Simulation summary

DFT (PBEsol) run on Ta₃V₃N₁₀ in Amm2, #38, biaxial ε_∥ = -0.5%, (001) plane finished: volume = 11.5 Å³/atom
SevenNet-l3i5 (machine-learned potential) run on Co₂C (dicobalt carbide) in Pnnm, #58, +1.6% [001] uniaxial strain finished: volume = 9.2 Å³/atom [expt.: unstrained Co2C (Pnnm): volume 9.38 Å³/atom (diffraction)]
AM05 run on Ca2CN2H2 in P-3m1 finished: volume = 13.9 Å³/atom
DFT (PBEsol) run on NiAu₂ in Cmmm, #65, Cmmm ordered phase (remark: doubtful: it relaxed to a cell whose proportions differ from the given one's by over 8%) finished: volume = 14.8 Å³/atom